Calculated properties

## PtPoI8 (C2)
HSE results
theoretical least direct gap: 1.57 eV

## LuTiNi2H6 (Amm2)
r²SCAN results
net magnetic moment: 0.00 μB/atom

## NpTiO5 (P2221)
r2SCAN+rVV10 results
mean voltage with Li down to 0.05 V: 0.89 V
capacity for Li down to 0.05 V: 686 mAh/g
change of volume with Li down to 0.05 V: 60 %

## FeCl3 (iron(III) chloride) (R-3)
PBE+U results
volume: 28.4 Å³/atom
observed: FeCl3 (P-3): volume 23.11 Å³/atom (diffraction)

## Sb4Si3S12 (R3)
r²SCAN results
formation energy: -0.42 eV/atom

## MnFeF6 (C2/m)
r2SCAN+U results
density: 2.68 g/cm³

## YNi2B2 (I4/mmm)
r²SCAN results
largest atomic moment: 0.27 μB
magnetisation: 0.14 T
size of the spin polarisation at Fermi level: 14 %
lead of parallel spins over the best other order: 1 meV per magnetic atom

## Ta2Nb3Si3B (Cmcm)
GGA-PBE results
density: 9.16 g/cm³
energy above competing phases: 6 meV/atom
cohesive energy: 7.04 eV/atom
states at Fermi level: 0.48 per eV per atom